Computed values

Sc2CrBe3 (R-3m); r²SCAN; largest atomic moment: 2.80 μB; magnetisation: 0.00 T; size of the spin polarisation at Fermi level: 0.0 %; lead of parallel spins over the best other order: -181 meV per magnetic atom
CsZn3Sn3Cl13 (P63, hexagonal); r²SCAN; density: 3.16 g/cm³; energy above competing phases: 30 meV/atom; cohesive energy: 2.94 eV/atom
YbAgSb (P63mc, hexagonal); r²SCAN; shear modulus: 29 GPa; Young's modulus: 75 GPa
AgPS3 (C2/m); r2SCAN+rVV10; volume: 21.0 Å³ per atom [measured: volume = 21.13 Å³/atom (diffraction)]
LaAuTe (Pnma); r²SCAN; volume: 29.3 Å³ per atom
KLiZrF6 (P4/nmm, tetragonal); r²SCAN; net magnetic moment: 0.00 μB per atom
NaCuSe (P4/nmm, tetragonal); r2SCAN with spin-orbit coupling; spin splitting at the valence edge in r2SCAN: 0.000 meV; Rashba coefficient of the valence edge in r2SCAN: 0.00 eV Å; spin splitting at the conduction edge in r2SCAN: 0.000 meV; Rashba coefficient of the conduction edge in r2SCAN: 0.00 eV Å; valley splitting of the valence edge in r2SCAN: 0.000 meV
Tl2MgThS4 (C2/c); r2SCAN+rVV10; formation energy: -1.41 eV per atom
CrTi3O6 (P1, triclinic); r2SCAN+U; formation energy: -2.94 eV per atom
ordered Sr0.5Ca0.5PSe3 (R3, rhombohedral); HSEsol; calculated least direct gap: 3.65 eV; density: 3.95 g/cm³; energy above competing phases: 63 meV/atom
LaFeMoO6 (P3, trigonal); r2SCAN+U; volume: 13.4 Å³ per atom
TlNbF6 (R-3); r²SCAN; net magnetic moment: 0.00 μB per atom